Calculated properties

NbAlAs2Br2 (space group Pm, #6), two-dimensional crystal, 1-layer-thick film; WC (remark: doubtful: it includes the strain energy of another functional's geometry); energy of formation -0.43 eV per atom
ZrHf2S6 (space group C2/m, #12), two-dimensional crystal, 1-layer-thick film; vdW-DF-C09; energy of formation -1.74 eV per atom
W3Ag5 (space group Im-3m, #229); LDA (remark: doubtful: it includes the strain energy of another functional's geometry); energy of formation 1.04 eV per atom
InGaSe2, sheet; PBEsol; energy of formation -0.50 eV per atom
ordered YInAl1.5Ga0.5O6 (space group R3, #146); r2SCAN (remark: doubtful: it includes the strain energy of another functional's geometry); energy of formation -2.79 eV per atom
ZnHfO3 (space group R32, #155); MACE-MPA-0 (machine-learned potential); energy of formation -2.76 eV per atom
GeSSe (space group P2/m); r2SCAN (remark: doubtful: it includes the strain energy of another functional's geometry); energy of formation -0.20 eV per atom
TiHf2C3 (space group P-3m1, #164); PET-OMat-S (machine-learned potential); energy of formation -0.92 eV per atom
HfVSe4 (space group P2/m); PBE (remark: doubtful: it includes the strain energy of another functional's geometry); energy of formation -0.94 eV per atom
ordered Sn0.5Si0.5 (space group Imm2, #44); r2SCAN+rVV10; energy of formation 0.22 eV per atom
InNi2Zr2 (space group P4/mbm, #127); SevenNet-l3i5 (machine-learned potential); energy of formation -0.52 eV per atom
ordered W0.75Mo0.25STe0.5Se0.5 (space group Pm, #6); MACE-MPA-0+D3(BJ) (machine-learned potential); energy of formation -0.64 eV per atom
MgCu2 (space group Fd-3m); WC; energy of formation -0.15 eV per atom [measured: formation enthalpy = -33.55 kJ/mol (298 K)]
1T-hafnium diselenide; LAK (remark: doubtful: it includes the strain energy of another functional's geometry); energy of formation -1.45 eV per atom
LiH2OCl (space group Cmcm); PBEsol; energy of formation -1.44 eV per atom [measured: formation enthalpy = -712.5 kJ/mol (powder, 298.15 K, National Bureau of Standards evaluation of thermochemical measurements)]
NaLiNb2O6 (space group R3); LDA (remark: doubtful: it includes the strain energy of another functional's geometry); energy of formation -2.86 eV per atom
Cu5W (space group P6322, #182); PBEsol; energy of formation 0.34 eV per atom
Ga2InP3 (space group Cm, #8); r2SCAN; energy of formation -0.45 eV per atom
ordered TaS0.5Se1.5 (space group Pm, #6); PBE+D3(BJ); energy of formation -0.91 eV per atom
Pb3S2Se (space group P-3m1, #164); LAK (remark: doubtful: it includes the strain energy of another functional's geometry); energy of formation -0.72 eV per atom
Mg2ZnSi2 (space group P2/c); PBEsol; energy of formation 0.07 eV per atom
BiSnSbTe4 (space group R3m, #160), two-dimensional crystal, 1-layer-thick film; MS2 (remark: doubtful: it includes the strain energy of another functional's geometry); energy of formation -0.18 eV per atom
WNb2TaO8 (space group Cmm2, #35); PBEsol; energy of formation -2.45 eV per atom
AlGa3In2Sb3As3 (space group Cm, #8); r2SCAN+rVV10 (remark: doubtful: it includes the strain energy of another functional's geometry); energy of formation -0.28 eV per atom